When zirconium nitride [P6<sub>3</sub>/mmc, hexagonal] is calculated with MACE-MPA-0 (machine-learned potential), the volume is 12 Å³ per atom. In experiments on ZrN (Fm-3m), the volume is 11.99 Å³/atom (diffraction).

When Ga<sub>2</sub>SeS [P-6m2, hexagonal] ((0001) in-plane biaxial strain of -2.4%) is calculated with rev-vdW-DF2, the volume is 23 Å³ per atom.

We ran DFT (LDA) on TlGaSeTe [P4mm, tetragonal] and found that its volume is 25 Å³ per atom.

When CsO<sub>3</sub>Cl [P2<sub>1</sub>/m, monoclinic] is calculated with DFT-PBEsol, the volume is 22 Å³ per atom. Experimentally, CsO3Cl (R3m) has a volume of 19.67 Å³/atom (298 K, diffraction).

When Hg7S4Se3 [R3m] is calculated with PBEsol+D3(BJ), the volume is 26 Å³ per atom.

When InAl<sub>5</sub> [C2/m, monoclinic] (+1.5% strain applied along the [001] axis) is calculated with DFT-PBE, the volume is 18 Å³ per atom.

When Cu<sub>2</sub>MnSn [Cmcm, orthorhombic] ((100) in-plane biaxial strain of -0.75%) is calculated with DFT-PBEsol, the volume is 14 Å³ per atom. In experiments on unstrained Cu2MnSn (Fm-3m), the volume is 14.72 Å³/atom (diffraction).

We ran DFT-PBEsol on ZrSi<sub>3</sub>C<sub>3</sub>Sn [P3m1, trigonal] and found that its volume is 14 Å³ per atom.